At the rev-vdW-DF2 level, trigonal VMoSeTe3 (space group #156) (remark: doubtful) shows a density of states within about 0.2 eV of the Fermi level of 0.280 states/eV per atom and a spin polarisation near the Fermi level of -16.24 %. According to TPSS, monoclinic Al8As7Sb (space group #6) ([010] axis strained uniaxially by -2.4%) (remark: doubtful) has a hole mass (harmonic mean over directions) of 0.316 m_e. At the PBE level, tetragonal WMoS6 (space group #123) shows a volume of 25.7 Å³/atom. At the HSE06@PBE level, monoclinic GeSi2N4 (space group #6) ((001) in-plane biaxial strain of +2.4%) shows a calculated smallest direct gap of 5.102 eV. According to MACE-MPA-0 (machine-learned potential), Be2Ge (space group Fm-3m) (+0.75% biaxial strain in the (110) plane) has an energy relative to the unstrained cell of 0.835 meV/atom and a mean in-plane stress, positive in tension of 1.381 GPa. According to MACE-MPA-0 (machine-learned potential), trigonal Pd6SiGe2 (space group #143) ((0001) in-plane biaxial strain of +1.6%) has a volume of 15.3 Å³/atom. According to PBEsol, monoclinic SnSiO4 (space group #3) has a hole mass (harmonic mean over directions) of 5.449 m_e. According to PET-OMat-S (machine-learned potential), Lu (space group P63/mmc) (remark: without LO-TO splitting) has a highest zone-center phonon frequency of 114 cm-1. At the SevenNet-0 (machine-learned potential) level, cubic HfNiSi (space group #216) ((001) in-plane biaxial strain of +3%) shows a volume of 16.8 Å³/atom. In experiments on Mn3O4 (I41/amd), the volume is 11.21 Å³/atom (diffraction). According to PBEsol, Mn3O4 (space group Fd-3m) has a volume of 9.9 Å³/atom. At the EAM (force field) level, orthorhombic Fe14CoNi (space group #65) shows a bulk modulus of 170 GPa. At the HSE06@PBE level, trigonal Zn2SSe (space group #156) ((0001) in-plane biaxial strain of +2%) shows a calculated smallest direct gap of 2.531 eV. At the GW (G₀W₀@PBE) level, cubic K2PtBr6 (potassium hexabromoplatinate(IV)) (space group #225) (2 GPa) shows a calculated smallest direct gap of 2.303 eV. At the PBE level, trigonal YGaN2 (space group #164) (remark: doubtful: it includes the strain energy of another functional's geometry) shows a formation energy of -0.73 eV/atom. At the LAK level, CsLiSO (space group P3m1) shows a volume of 26.0 Å³/atom. At the PBEsol level, Y2GeSiO7 (space group C2/m) shows a volume of 13.5 Å³/atom. At the optB88-vdW level, trigonal Mo3ReS5Se3 (space group #156) shows a formation energy of -0.85 eV/atom. At the PBEsol level, a 2D form of H4MgCdO4 shows a mean electron effective mass of 0.53 m_e. According to PET-OMat-S (machine-learned potential), rhombohedral Li3CoF6 (space group #148) has a shear modulus (Hill average) of 22.06 GPa, a Young's modulus (Hill average) of 57.79 GPa, an elastic constant C11 of 86.36 GPa, an elastic constant C12 of 41.49 GPa, an elastic constant C13 of 32.75 GPa and an elastic constant C33 of 73.23 GPa. In experiments on La2O3 (A-type, P-3m1) at ambient pressure, a = 3.939, c = 6.128 Å. In experiments on La2O3 (P-3m1) at ambient pressure, the density is 6.51 g/cm³ (approximate). At the PBEsol level, hexagonal lanthanum oxide (6 GPa) shows a lattice constant a of 3.875 Å, a lattice constant c of 5.846 Å, a density of 7.115 g/cm³, a mean distance to the nearest neighbour of 2.391 Å, a shortest distance from La to its first shell of neighbours of 2.328 Å and a longest distance from La to its first shell of neighbours of 2.645 Å. According to r2SCAN, orthorhombic Ga2AlN3 (space group #44) (+2% axial strain along [010] at fixed cross-section) has a mean distance to the nearest neighbour of 1.919 Å, a shortest distance from Al to its first shell of neighbours of 1.901 Å and a longest distance from Al to its first shell of neighbours of 1.903 Å. Experiment gives MgZnO2 (alloy, P63mc) a band gap of 4.5 eV (film). According to AM05, trigonal MgZnO2 (space group #156) ((0001) in-plane biaxial strain of -3.6%) has a calculated smallest direct gap of 1.467 eV. At the Stillinger-Weber (force field) level, CdZnSeTe (space group P3m1) (+0.8% uniaxial strain along [11-20]) shows an energy relative to the unstrained cell of 0.373 meV/atom and a uniaxial stress, positive in tension of 0.539 GPa. At the PBEsol level, tetragonal Co2ZrV2 (space group #139) shows a density of 7.244 g/cm³, a mean distance to the nearest neighbour of 2.401 Å, a lattice constant a of 3.806 Å, a lattice constant c of 9.841 Å and a mean distance from the V site to its 5 nearest neighbours of 2.304 Å.